Computed values

compound; symmetry; case; method; remark; result; experiment
ordered Ta₀.₅Nb₀.₅O₂; P2₁; -; r2SCAN; -; formation energy from the elements -2.8 eV per atom; -
Nb-Co-Cu-In compound NbCoCuIn; F4̄3m; (331)-oriented surface; r2SCAN; -; E_surf 1.9 J m-2; -
CeV2O7; Pa-3; (100) surface, on: anion; r2SCAN+U; -; energy of adsorption Ead of H bound to an anion -1.07 eV; -
Zr₈C₃N₂; C2/m; -; r2SCAN; -; cell volume per atom 16 Å³/atom; -
Ni₆GeSe₂; P6̄2m; -; HSE06; -; magnetic moment per atom 0.2 μB per atom; -
LiBaMg₂MnO₄(PO₄)₂; P3̄; -; r2SCAN+rVV10; -; formation energy from the elements -2.5 eV per atom; -
titanium tin oxide (TiSn₂O₄); P4₂/mbc; -; r2SCAN; -; formation energy from the elements -2.2 eV per atom; -
NaAlSiTeSe₂S; P1; -; r2SCAN+rVV10; -; cell volume per atom 27 Å³/atom; -
AgTaW3S8; P63/mmc; -; r2SCAN; -; computed minimum direct energy gap 1.15 eV; -
scandium nickel boride (ScNiB₃); R3̄m; (0001)-oriented surface, sites: 1; RPA, on RPBE's structures; -; "RPA adsorption energy of H -0.12 eV; RPA adsorption energy of OH 0.23 eV; E_ads(H) − E_ads(OH) (RPA) -0.34 eV"; -
lutetium titanium oxide (Lu₂TiO₅); Cmcm; -; HSE06; -; computed Eg 4.9 eV; -
Li₆Mg₆In₆Te₁₇Se; P1; -; r2SCAN; -; "density 4.34 g/cm³; energy relative to competing phases 27 meV/atom"; -
CoAs₂O₄; P4₂/mbc; -; r2SCAN+U; -; computed minimum direct energy gap 3.00 eV; -
Ba39TcBi16O16; I4/mmm; -; r2SCAN+rVV10; -; formation energy from the elements -1.9 eV per atom; -
Gd₂MgBe₂Si₂O₁₀; P2₁/c; -; HSE06; -; computed Eg 6.7 eV; -
HeNi₂Si₄; R3̄m; no spin; r2SCAN; -; cell volume per atom 12 Å³/atom; -
niobium molybdenum rhenium oxide (Nb₇Mo₄ReO₃₂); P1; -; r2SCAN; -; ε∞ (r2SCAN) 6.25; -
ordered Sr₀.₅Ca₀.₅HoSbSe; I4/mmm; -; r2SCAN; 4f levels left out; computed Eg 0.0 eV; -
MgPt5Si; P4/mmm; (112) surface, slab: large; RPBE; -; ΔE_H (RPBE) -0.52 eV; -
AgSbO₃; Pn3̄; -; HSE06; -; computed minimum direct energy gap 1.95 eV; AgSbO3 (Fd-3m): optical gap = 2.3 eV (at room temperature, by spectroscopic ellipsometry, on a polished pressed pellet)
Gd2Si2O7; C2/m; -; r2SCANh; -; cell volume per atom 13 Å³/atom; Gd2Si2O7 (P-1): volume = 12.29 Å³/atom (diffraction)
ordered Ba₀.₅Sr₀.₅S; R3̄m; -; r2SCAN+rVV10; -; "shear modulus of elasticity 30 GPa; Young's modulus E 76 GPa"; -
ordered Ta₀.₇₅Nb₀.₂₅O₅As; P2₁; -; r2SCAN; -; "density 4.95 g/cm³; energy relative to competing phases 0 meV/atom; cohesive energy per atom 5.72 eV per atom"; -
Be₄W₂H₁₂C₃O₈F₄; Cmc2₁; -; r2SCAN+rVV10; -; formation energy from the elements -1.7 eV per atom; -
Mg9Zn2O10(OH)F; P2/m; -; r2SCAN+rVV10, averaged at 300 K; -; mean hole effective mass mh* 3.25 m₀; -
potassium scandium selenide (KScSe₂); P6₃/mmc; -; HSE06; -; cell volume per atom 26 Å³/atom; -
calcium scandium oxide (Ca₂Sc₂O₅); R3̄m; -; r2SCAN+rVV10; -; "shear modulus of elasticity 53 GPa; Young's modulus E 136 GPa"; -
BiCu₂SbS₄; Pmn2₁; -; r2SCAN+rVV10; -; bulk modulus B 59 GPa; -
vanadium manganese iron silicide (VMnFeSi); F4̄3m; -; r2SCAN; -; computed Eg 0.0 eV; -
Ta₉C₂N₇; R3̄m; (011̄8)-oriented surface; r2SCAN; -; E_surf 2.7 J m-2; -
yttrium scandium oxide (Y₇ScO₁₂); C2/c; -; r2SCAN+rVV10; -; formation energy from the elements -3.9 eV per atom; -
RbMg6(BF4)F12; C2/m; -; r2SCAN; -; magnetic moment per atom 0.0 μB per atom; -